Within PBE+U, HfSiN2O in P2_1 (in the unit cell of GeSiN2O) is found to have a hole mass (harmonic mean over directions) of 1.477 m_e.
Within PBE+D3(BJ), Pt3S2Se4 in P3m1 (+0.5% biaxial strain in the (0001) plane) is found to have an energy relative to the unstrained cell of 0.642 meV/atom and a mean in-plane stress, positive in tension of 1.008 GPa.
Within LDA, bcc Fe in Im-3m (-1.2% uniaxial strain along [001]) is found to have a magnetic moment of 2.10 μB per atom. When unstrained Fe (Im-3m) is measured, the saturation moment per atom is 2.22 μB (ground state).
Cr3Si-type Mo3Al (+1.2% biaxial strain parallel to (001)) was studied in r²SCAN, where its density of states within about 0.2 eV of the Fermi level equals 0.445 states/eV per atom, its energy relative to the unstrained cell equals 6.514 meV/atom and its mean in-plane stress, positive in tension equals 5.802 GPa.
α-elemental tin in Fd-3m was studied in PET-MAD-S 1.6 (machine-learned potential), where its shear modulus (Hill average) equals 19.09 GPa, its Young's modulus (Hill average) equals 49.07 GPa, its elastic constant C11 equals 54.60 GPa, its elastic constant C12 equals 29.81 GPa, its elastic constant C44 equals 25.50 GPa and its Poisson's ratio (Hill average) equals 0.285. When it is measured, the C11 is 69 GPa (inelastic neutron scattering), the C12 is 29.3 GPa (gray tin, 300 K) and the C44 is 36.2 GPa (semiconducting form). When Sn (I41/amd) is measured, the shear modulus is 20.8 GPa. When Sn (tetragonal, I41/amd) is measured, the Poisson's ratio is 0.33 (298 K). When Sn (β, I41/amd) is measured, the Young's modulus is 50 GPa (298 K).
Within Vashishta (force field), 3C-carborundum (uniaxial strain ∥ [110]: -3%) is found to have a volume of 10.2 Å³ per atom. Measurements on unstrained SiC (F-43m) find a volume of 10.35 Å³/atom (diffraction).
Pb4SSe2Te in Pm was studied in r2SCAN+rVV10, where its electron effective mass equals 0.15 electron masses.
Fe6TeSe5 in R3 (under an applied pressure of 2 GPa) was studied in PBE, where its magnetic moment equals 0.00 μB per atom.
FeNbTe3 in P21/m (no spin) was studied in PBE+D3(BJ), where its density of states within about 0.2 eV of the Fermi level equals 0.897 states/eV per atom and its energy relative to the ferromagnetic start equals 265.5 meV per Fe atom.
Within PBE0, RbLaHf2O6 in P4/mmm is found to have a calculated band gap of 5.58 eV.
GaAl3N4 in P-43m was studied in PBE, where its lowest optical phonon at the zone centre (negative if imaginary) equals 241.0 cm⁻¹.
Within PBE, Cu2InScO4 in P-3m1 is found to have an electron effective mass of 0.48 electron masses.
Within PBE, BiRuO3 in R3c (+1.5% biaxial strain in the (0001) plane) is found to have a density of states within about 0.2 eV of the Fermi level of 0.683 states/eV per atom, an energy relative to the unstrained cell of 5.399 meV/atom and a mean in-plane stress, positive in tension of 4.822 GPa.
Within LAK, Cd5HgSe5Te in P3m1 is found to have an electron effective mass of 0.08 electron masses.
Within PBE, ordered Sn0.125Ge0.875 in P-43m is found to have a formation energy of 0.03 eV per atom.
Within r2SCAN+rVV10, PbNbCSn in R3m is found to have a formation energy of 0.29 eV per atom.